{"compound": "tungsten titanium tin sulfide (W2TiSnS8)", "space_group": "P-6m2, no. 187", "method": "rev-vdW-DF2", "atomic volume [Å³ per atom]": 19.2}
{"compound": "ordered Ga0.75Al0.25P", "space_group": "Amm2, no. 38", "system": "biaxial ε_∥ = +2%, (001) plane", "method": "PBEsol+D3", "calculated band-gap energy [eV]": 1.25}
{"compound": "gold palladium silicide (AuPdSi2)", "space_group": "Cmcm, no. 63", "method": "PET-OMat-S (machine-learned potential)", "remark": "doubtful: it relaxed to a cell whose proportions differ from the given one's by over 8%", "enthalpy of formation [eV per atom]": -0.09}
{"compound": "rock-salt KBr", "space_group": "Fm-3m", "experimental value": "volume = 35.94 Å³/atom (diffraction)", "method": "GGA-PBE", "atomic volume [Å³ per atom]": 37.7}